Calculated properties

r²SCAN predicts that palmierite-type strontium orthovanadate (+2.4% strain applied along the [0001] axis) has a lowest zone-centre optic mode frequency (negative when imaginary) of -63.51 cm^-1, a one-third of the trace of the high-frequency dielectric tensor of 3.581, an isotropically averaged refractive index n(λ → ∞) of 1.892 and a n$_e$ − n$_o$ of 0.011.
r²SCAN predicts that Cu3Sn4O12 (space group Im-3) has a calculated bandgap energy of 0.00 eV.
GLLB-SC predicts that As1 Nb1 O4 (space group Pna2$_1$) has a calculated direct gap E$_g$,dir of 4.883 eV.
PBEsol predicts that Co7 Mn1 (space group P4/mmm) has a DOS within ~0.2 eV of E$_F$ of 1.496 states/eV per atom, a spin polarization P close to the Fermi level of -19.58 % and a max. atomic spin moment m$_s$ of 1.648 Bohr magnetons.
SevenNet-l3i5+D3(BJ) (machine-learned potential) predicts that LaLuO$_3$ (lanthanum lutetium oxide) (space group P3m1) (remark: doubtful: the cell is unstable against strain in DFT) has a C$_{11}$ of 201.6 GPa, a C$_{12}$ of 150.4 GPa, a C$_{13}$ of 84.68 GPa, a C$_{33}$ of 150.2 GPa and a C$_{44}$ of 64.18 GPa.
r²SCAN+rVV10 predicts that Al1 B5 N6 (space group Amm2) (remark: doubtful: it includes the strain energy of another functional's geometry) has a formation energy from the elements of -1.18 eV per atom.
r²SCAN gives Hf2 O8 Ti1 Zr1 (space group I-42m) (+2% axial strain along [110] at fixed cross-section) a hole effective mass m$_h$* harmonically averaged over directions of 1.733 m₀, a strain energy per atom of 3.381 meV/atom and a σ$_{uniaxial}$ (tensile > 0) of 5.552 GPa.
PBE gives Zr3Si3N8 (space group R-3m) a mass per unit volume of 5.030 g/cc, an average nearest-neighbour interatomic distance of 1.986 Å, a lattice parameter a of 5.927 Å, a lattice constant c of 15.30 Å and an average distance from the Zr site to the atoms in its nearest-neighbour shell of 2.114 Å.
r²SCAN gives PbZrO$_3$ (PZO) (space group Amm2) a calculated direct gap E$_g$,dir of 3.360 eV.
r²SCAN+rVV10 predicts that MnWO4 (space group P2/c) (+4.5% biaxial strain in the (100) plane, other dimensions held) has a net spin moment of 0.83 μB per atom.
PET-OMAD-S (machine-learned potential) predicts that ordered In$_{0.8}$Ga$_{0.2}$N (space group Imm2) has a cell volume per atom of 14.6 Å³ per atom.
RPBE predicts that Ir3 La1 Si2 (space group P6/mmm) has a calculated bandgap energy of 0.00 eV.
PET-OMAD-S (machine-learned potential) gives Be2Ta (space group Fd-3m) (remark: without LO-TO splitting) a top zone-centre optical mode of 615 cm^-1.
SCAN predicts that LuHf2TaO8 (space group I-4) has a calculated direct gap E$_g$,dir of 4.390 eV.
PBEsol predicts that Ca1 Si2 Zn2 (space group P4/nmm) has a formation energy from the elements of -0.30 eV per atom.
EAM (force field) predicts that Fe1 Pt1 (space group Pm-3m) (constrained to the CoFe lattice) has a polycrystalline longitudinal sound velocity of 5.411 km s⁻¹, a polycrystalline shear wave velocity of 2.489 km s⁻¹ and a Debye temperature from elastic constants of 371.2 K. Measurements on unstrained Fe1 Pt1 (L1_0, P4/mmm) find a Debye temperature of 340 K (correlated Debye model).
PBEsol gives anatase titanium dioxide (at a pressure of 2 GPa) a lattice parameter a of 3.768 Å, a lattice constant c of 9.488 Å, a mass per unit volume of 3.939 g/cc, an average nearest-neighbour interatomic distance of 1.924 Å, a distance from titanium to the closest atom in its first coordination shell of 1.924 Å and a distance from Ti to its farthest first-shell neighbor of 1.978 Å. When TiO2 (anatase, I41/amd) at ambient pressure is measured, a = 3.785, c = 9.513 Å (powder, diffraction database) and the density is 3.9 g/cm³ (theoretical density).
r²SCAN gives O8 Sn1 Zr3 (space group C2/m) a calculated direct gap E$_g$,dir of 3.157 eV.
LDA predicts that CuAlCl$_4$ (copper(I) tetrachloroaluminate) (space group P2/m) (+2.4% axial strain along [100] at fixed cross-section) has an electron effective mass of 0.44 m₀.
B3LYP predicts that rock-salt lead telluride has a calculated bandgap energy of 1.75 eV. When it is measured, the band gap is 0.31 eV (rock salt, 300 K).
PBE+D3 gives rock-salt calcium sulfide a cell volume per atom of 22.8 Å³ per atom. Measurements on it find a volume of 23.03 Å³/atom (diffraction).
PET-OMAD-S (machine-learned potential) gives In4GaAlSb6 (space group P3m1) an isotropic shear modulus μ (Hill approximation) of 21.38 GPa, an E$_{VRH}$ of 55.15 GPa, a C$_{11}$ of 73.18 GPa, a C$_{12}$ of 31.62 GPa, a C$_{13}$ of 24.21 GPa and a C$_{33}$ of 86.97 GPa.
LDA predicts that an isolated sheet of Ge1 In1 Sb1 Te4 has an electron effective mass of 0.24 m₀.
HSE06@PBE predicts that NaCl-type barium selenide (at a pressure of 1.5 GPa) has a calculated bandgap energy of 2.75 eV. Experiment gives BaSe (Fm-3m) at ambient pressure a band gap of 3.58 eV.
PBEsol predicts that Hg3 Pb2 S5 (space group I-4m2) ((001) biaxial strain, ε$_∥$ = -3%, ε$_⊥$ = 0) has an average nearest-neighbour interatomic distance of 2.581 Å, a distance from mercury to the closest atom in its first coordination shell of 2.507 Å and a distance from Hg to its farthest first-shell neighbor of 2.510 Å.
PBEsol predicts that C1 N3 Nb2 W2 (space group Cmmm) has a DOS within ~0.2 eV of E$_F$ of 0.510 states/eV per atom.
HSE06 predicts that hexagonal gadolinia (biaxially strained by +2% in the (0001) plane) has a net spin moment of 2.80 μB per atom.
PBEsol predicts that MgAgAs-type ScAuSn has a cell volume per atom of 22.1 Å³ per atom. When it is measured, the volume is 22.04 Å³/atom (diffraction).
PET-OMAD-S (machine-learned potential) predicts that ordered NiSi$_{0.25}$Ge$_{0.75}$ (space group Pm) (-1% strain applied along the [010] axis) has a strain energy per atom of 0.215 meV/atom and a σ$_{uniaxial}$ (tensile > 0) of -0.496 GPa.
PBEsol predicts that C1 N2 Nb2 Zr1 (space group P3m1) has a C$_{33}$ of 462.6 GPa, a C$_{44}$ of 221.0 GPa, a ν (Hill average) of 0.263, a polycrystalline longitudinal sound velocity of 8.183 km s⁻¹, a polycrystalline shear wave velocity of 4.644 km s⁻¹ and a Debye temperature from elastic constants of 688.4 K.
LDA gives Al1 Ga1 N1 Sb1 (space group R3m) a lowest zone-centre optic mode frequency (negative when imaginary) of 51.17 cm^-1.
PET-MAD-S 1.6 (machine-learned potential) gives ordered Ge$_{0.25}$Si$_{0.75}$ (space group P3m1) a cell volume per atom of 20.8 Å³ per atom.